{"formula": "orthorhombic GaSF", "sg": "Pmn21", "xc": "HSE06", "computed band gap [eV]": 4.79}
{"formula": "monoclinic C4H8N6", "sg": "P21/c", "xc": "HSE06", "computed band gap [eV]": 4.30}
{"formula": "double perovskite Ba2HoOsO6", "xc": "HSE06", "remark": "4f levels left out", "computed band gap [eV]": 1.88}
{"formula": "Na3Eu(PO4)2", "sg": "C2/m", "xc": "HSE06", "computed band gap [eV]": 2.87}
{"formula": "LaTaSi", "sg": "P4/nmm", "xc": "r2SCAN", "computed band gap [eV]": 0.00}
{"formula": "Rb3Tl3PuBr8", "sg": "R-3m", "xc": "HSE06", "computed band gap [eV]": 1.08}
{"formula": "tetragonal platinum mercury chloride PtHg4Cl2", "sg": "I4/mmm", "xc": "HSE06", "computed band gap [eV]": 0.00}
{"formula": "Pd5TlTe", "sg": "P4/mmm", "xc": "r2SCAN", "computed band gap [eV]": 0.00}
{"formula": "Ta2O5", "sg": "C2/m", "xc": "GW (G0W0 from r²SCAN)", "computed band gap [eV]": 4.20, "observed": "Ta2O5 (Amm2): band gap = 4.0 eV (powder, diffuse reflectance)"}
{"formula": "orthorhombic thallium copper niobium sulfide Tl2CuNbS4", "sg": "Fddd", "xc": "HSE06", "computed band gap [eV]": 2.38}
{"formula": "triclinic AuSe4S2Br2", "sg": "P-1", "xc": "HSE06", "computed band gap [eV]": 0.98}
{"formula": "tetragonal titanium iridium boride Ti2Ir6B", "sg": "P4/mmm", "xc": "r2SCAN", "computed band gap [eV]": 0.00}
{"formula": "tetragonal C24H24BN", "sg": "I-42m", "xc": "HSE06", "computed band gap [eV]": 4.80}
{"formula": "monoclinic sodium zinc palladium oxide Na2ZnPd2O6", "sg": "C2/m", "xc": "r2SCAN", "computed band gap [eV]": 1.69}
{"formula": "trigonal yttrium manganese protactinium oxide YMnPaO6", "sg": "P312", "xc": "r²SCAN+U", "computed band gap [eV]": 2.07}
{"formula": "LiDyTe2", "sg": "P-3m1", "xc": "HSE06", "remark": "4f levels left out", "computed band gap [eV]": 1.48}
{"formula": "monoclinic indium tin sulfide In2Sn3S7", "sg": "P21/m", "xc": "HSE06", "computed band gap [eV]": 1.02}
{"formula": "orthorhombic barium magnesium phosphide Ba2MgP2", "sg": "Cmc21", "xc": "GW (G0W0 from r²SCAN)", "computed band gap [eV]": 1.79}
{"formula": "Li4Ba3Si2N6", "sg": "C2/m", "xc": "HSE06", "computed band gap [eV]": 2.66}
{"formula": "orthorhombic yttrium bismuth oxide Y3BiO7", "sg": "Cmcm", "xc": "GW (G0W0 from r²SCAN)", "computed band gap [eV]": 3.34}
{"formula": "tetragonal lanthanum tantalum sulfide LaTaS4", "sg": "I41/amd", "xc": "HSE06", "computed band gap [eV]": 2.49}
{"formula": "hexagonal La3NpO6Cl3", "sg": "P63/m", "xc": "HSE06", "computed band gap [eV]": 3.14}
{"formula": "triclinic C17H16N2S", "sg": "P-1", "xc": "HSE06", "computed band gap [eV]": 2.16}
{"formula": "KCuPaS3", "sg": "Cmcm", "xc": "HSE06", "computed band gap [eV]": 2.08}
{"formula": "monoclinic Pd5Cu7 intermetallic", "sg": "C2/m", "xc": "r2SCAN", "computed band gap [eV]": 0.00}
{"formula": "tetragonal thallium copper nickel fluoride Tl2CuNiF6", "sg": "P4/mmm", "xc": "HSE06", "computed band gap [eV]": 2.17}
{"formula": "triclinic AgPSe4", "sg": "P-1", "xc": "HSE06", "computed band gap [eV]": 1.02}
{"formula": "orthorhombic TeS2", "sg": "Pbcn", "xc": "HSE06", "computed band gap [eV]": 1.98}
{"formula": "FrPtTeO6", "sg": "P312", "xc": "HSE06", "computed band gap [eV]": 1.14}
{"formula": "cubic magnesium oxide MgO2", "sg": "Pa-3", "xc": "GW (G0W0 from r²SCAN)", "computed band gap [eV]": 8.15, "observed": "MgO2 (Pa-3): optical gap = 4.41 eV (nanostructure, UV-Vis absorption)"}
{"formula": "tetragonal strontium manganese iridium oxide Sr2MnIrO6", "sg": "I4/m", "xc": "HSE06", "computed band gap [eV]": 0.82}
{"formula": "Cs2Li2SnBr6", "sg": "C2/m", "xc": "HSE06", "computed band gap [eV]": 3.69}